Calculated properties

According to HSE06 hybrid DFT, Al6SO2Se6 (space group Imm2) has a formation enthalpy of -1.41 eV/atom.
At the MACE-MPA-0 (machine-learned potential) level, Cu2HgSnSeS3 (space group Cm, No. 8) shows a formation enthalpy of -0.30 eV/atom.
At the r2SCAN+rVV10 level, the (110) surface of V2Al3 (space group P4/m) (8.5 Å film) shows a workfunction of 4.10 eV.
At the PET-OMat-S (machine-learned potential) level, AuSn(110) (space group P4/mmm, No. 123) (4.9 Å thick film) shows a surface energy of 0.41 J/m².
At the HSE06 hybrid DFT level, Bi_Se in chalcopyrite CuBSe2 (space group I-42d, No. 122) (25% Bi doping) shows a theoretical largest spacing between adjacent energy levels near the Fermi level of 1.321 eV and a theoretical energy separation between the highest filled and lowest empty states of 0.000 eV.
According to vdW-DF-C09, Hf2Nb2Zn(110) (space group I4/mmm, No. 139) (9.4 Å thick film) has a workfunction of 4.00 eV.
At the DD-r2SCANH level, Ru substituting for Mg in chalcopyrite MgSiAs2 (space group I-42d) (1 in 10) shows a theoretical largest spacing between adjacent energy levels near the Fermi level of 1.289 eV, a theoretical energy separation between the highest filled and lowest empty states of 1.289 eV, a cell spin magnetic moment of 2 μB and a largest local magnetic moment (spin contribution) of 1.276 μB. In experiments on undoped MgSiAs2 (I-42d), the optical gap is 1.83 eV (at an unstated temperature).
According to DFT-LDA, the (010) surface of Ag2ZnF5 (space group Cmcm) (10.8 Å film) has a surface energy of 0.30 J/m².
At the r2SCAN+D3(BJ)-ATM level, Sb_Ge in Sr2ZrGeO6 (space group Fm-3m, No. 225) (on 1 of 4 sublattice sites) shows a substitutional energy of 3.99 eV.
According to DFT (PBEsol), TaTi3V6Cu2 (space group R3m) has an electronic density of states near the Fermi level (within about 0.4 eV) of 1.175 states/eV per atom and an E_mix (ref. Ti2V3Cu and Ta2V3Cu, both R-3m) of 2.704 meV per atom.
According to DFT (PBEsol), Zn substituting for In (site 1 of 6) in Au5Ag4In6 (space group Cm) (1 in 18) has an electronic density of states near the Fermi level (within about 0.4 eV) of 0.354 states/eV per atom.
According to DFT (PBEsol), Ba2GeO2Te2(010) (space group P21/m, No. 11) (15.9 Å thick film) has a CBM depth below vacuum of 3.81 eV.
At the r2SCAN meta-GGA level, CsMoO3(001) (space group P21/m, No. 11) (14.2 Å thick film) shows an ionization potential (IP) of 3.25 eV.
At the HSE06 hybrid DFT level, Cu2HgSnS4 (space group I-42m, No. 121) shows a theoretical largest spacing between adjacent energy levels near the Fermi level of 0.794 eV and a theoretical energy separation between the highest filled and lowest empty states of 0.794 eV. Experimentally, it has a band gap of 0.83 eV (powder, UV/Vis/NIR diffuse reflectance).
According to PET-OMat-S (machine-learned potential), a neutral Sb vacancy (3-fold site) in Sb4O5Br2 (space group P21/c) (44-atom cell, from the pure elements) has an energy of formation of 3.72 eV.
According to HSE06 hybrid DFT, CaPtAl3 (space group Fmm2, No. 42) has a mean atomic volume of 19.7 Å3/atom.
At the SOGGA level, LaY2Ga3N6 (space group C2, No. 5) shows an E_mix (ref. LaGaN2 and YGaN2, both P3121) of -4.035 meV per atom.
According to MS-PBEl, Gd_Ti in rock-salt TiC (space group Fm-3m, No. 225) (on 1 of 16 sublattice sites) has an electronic density of states near the Fermi level (within about 0.4 eV) of 0.157 states/eV per atom, a spin polarisation in the vicinity of the Fermi level of 1.43 %, a cell spin magnetic moment of 6.838 μB and a largest local magnetic moment (spin contribution) of 6.752 μB.
According to r2SCAN+rVV10, P_Se (site 2 of 2) in Nb2MoSe2Te4 (space group P3m1, No. 156) (25% P doping) has an electronic density of states near the Fermi level (within about 0.4 eV) of 0.534 states/eV per atom.
At the HSE06 hybrid DFT level, Ti6Ir5 (space group Cmmm, No. 65) (remark: doubtful: it includes the strain energy of another functional's geometry) shows a formation enthalpy of -0.90 eV/atom.
According to r2SCAN meta-GGA, V_Pd (q = 0) (9-fold site) in Pd3Se (space group P1, No. 1) (32 atoms per supercell) has an average displacement of first-nearest-neighbor atoms away from the defect site of 0.022 Å and a maximum host-atom displacement of 0.266 Å.
At the MS-PBEl level, SrMg2CrN4(010) (space group Pmn21, No. 31) (11.2 Å thick film) shows a theoretical lowest direct bandgap of 1.747 eV.
At the r2SCAN meta-GGA level, the (110) surface of Zr3Ag5 (space group P4/mmm) (7.1 Å film) shows a theoretical bandgap of 0.00 eV.
According to r2SCAN meta-GGA, LiHg2AlSe4 (space group I-4) has a unit-cell edge length a of 5.905 Å and a unit cell dimension c of 11.91 Å.